First-principles data

bcc Fe (Im-3m), (001) surface, 8.4 Å film
functional: AM05
remark: doubtful: it includes the strain energy of another functional's geometry
surface energy per unit area: 3.24 J m⁻²
observed: Fe (α (bcc), Im-3m): mean surface energy = 2.2 J/m²

trigonal Ba$_{2}$TiNbS$_{6}$ (P$\bar{3}$m1, trigonal)
functional: MACE-MPA-0 (machine-learned potential)
remark: doubtful: the cell and its end members may not have kept one structure
excess enthalpy over a mechanical mixture of P63/mmc BaTiS$_{3}$ and P63/mmc BaNbS$_{3}$: 1.244 meV atom⁻¹

monoclinic HfSn$_{3}$S$_{4}$Se$_{4}$ (Pm, monoclinic), isolated sheet, 2 layers
functional: PBE
computed energy band gap: 0.26 eV

omega-phase Zr
functional: PET-MAD-S 1.6 (machine-learned potential)
volume per atom: 23.2 Å³/atom
observed: Zr (Im-3m): volume = 23.72 Å³/atom (diffraction)

trigonal ScCu$_{2}$InO$_{4}$ (P$\bar{3}$m1, trigonal), neutral antisite In on the Cu sublattice, 32-atom cell, from the pure elements
functional: LDA
formation enthalpy: 0.35 eV

In$_{3}$Sb$_{3}$Se$_{2}$STe$_{6}$, isolated sheet
functional: r2SCAN+D4
remark: doubtful: it includes the strain energy of another functional's geometry
mixing energy relative to isostructural InSbSeTe$_{2}$ and InSbSTe$_{2}$ sheets: -0.692 meV atom⁻¹

trigonal Na$_{2}$PtC$_{2}$ (P$\bar{3}$m1, trigonal)
functional: SCAN
computed energy band gap: 0.42 eV

h-MgO (P63/mmc), (11-20) surface, 3.5 Å film
functional: PBE
computed energy band gap: 3.02 eV
observed: bulk MgO (phase not stated): band gap = 7.8 eV (bulk value, approximate)